MnCo4Ni in P2/m, cell parameters taken from MnCo4Pd | N12 | net moment: 1.74 μB per atom
FeSn2 in I4/mcm, biaxial ε_∥ = -2.4%, (001) plane | GGA-PBEsol | lattice constant a: 6.280 Å | lattice constant c: 5.326 Å | density: 9.274 g/cm³ | mean distance to the nearest neighbour: 2.688 Å | shortest distance from Sn to its first shell of neighbours: 2.701 Å | longest distance from Sn to its first shell of neighbours: 3.362 Å [expt.: unstrained FeSn2 (Fe2B type, I4/mcm): a = 6.513, c = 5.295 Å]
C51H33Cl3O4S4 in P1, P = 2 GPa | r2SCAN+D3(BJ) (remark: doubtful: the cell isn't fully relaxed) | volume: 9.6 Å³ per atom [expt.: C51H33Cl3O4S4 (P1) at ambient pressure: volume = 11.00 Å³/atom (150 K, diffraction)]
C4H12Al2B12Cl12 in P2_1/c, P = 2 GPa | r2SCAN+D3(BJ) | volume: 13.3 Å³ per atom [expt.: C4H12Al2B12Cl12 (P21/c) at ambient pressure: volume = 15.47 Å³/atom (100 K, diffraction)]
Sr2AgAuBi2 in P-4m2 | HSE | lowest optical phonon at the zone centre (negative if imaginary): 41.12 cm⁻¹
Cd3MnS3Se in P4/mmm | r²SCAN (remark: not the ground state) | density of states within about 0.2 eV of the Fermi level: 0.044 states/eV per atom | spin polarisation near the Fermi level: 69.01 % | largest spin moment on one atom: 4.529 μB
Nb2Co3NiSi6 in R3m | mBEEF | density of states within about 0.4 eV of the Fermi level: 0.356 states/eV per atom
Ti5Al11 in P4mm | PET-OMAD-S (machine-learned potential) | energy of formation: -0.41 eV per atom
TiSOCl6 in P-1, biaxial ε_∥ = -1%, (001) plane | rev-vdW-DF2 | volume: 24.0 Å³ per atom
MnFeCo2Ni4 in Pmm2, cell parameters taken from MnFePd2Ni4 | optPBE-vdW | net moment: 1.49 μB per atom
Nb2SeS in Cm, -1% biaxial strain in the (001) plane | AM05 | calculated band gap: 0.00 eV
AgIn2F7 in R-3m, -0.75% uniaxial strain along [0001] | PET-OMAD-S (machine-learned potential) | volume: 13.3 Å³ per atom
C3H3N7S3 in P-1 | r2SCAN+D3(BJ) (remark: doubtful) | mean electron mass: 1.46 electron masses
Cs2UO4 in I4/mmm, biaxial ε_∥ = +0.75%, (001) plane | r2SCAN+D3(BJ) | volume: 20.6 Å³ per atom
MgZrPd2 in Cmmm, biaxial ε_∥ = +4.5%, (100) plane | revTPSS | density of states within about 0.2 eV of the Fermi level: 0.754 states/eV per atom
CCl2F3I in Cmce | r2SCAN+D3(BJ) | volume: 21.0 Å³ per atom
BaCaTi2O6 in Amm2 | rigid-ion Morse (force field) (remark: doubtful) | volume: 12.1 Å³ per atom
Ba2InBiO6 in P4/mmm, P4/mmm order with 33% unlike pairs | WC (remark: doubtful: it includes the strain energy of another functional's geometry) | energy relative to the Fm-3m order: 25.73 meV/atom
C6H4Br2O2Se in Pc | HSE06+D3 | volume: 14.6 Å³ per atom [expt.: volume = 13.96 Å³/atom (120 K, diffraction)]
Rh2AgCu3 in P4/mmm | GGA-PBEsol | net moment: 0.15 μB per atom
CdSc2Ni in P4/mmm | GGA-PBEsol | volume: 18.2 Å³ per atom
B7As3Sb4 in R3, -2.4% biaxial strain in the (0001) plane | r²SCAN | mean electron mass: 0.31 electron masses
C7H13ClN2O5 in P21/c | HSE06+D3(BJ) | calculated smallest direct gap: 6.159 eV
Cu12InSn2 in I4/m | GGA-PBEsol | volume: 13.3 Å³ per atom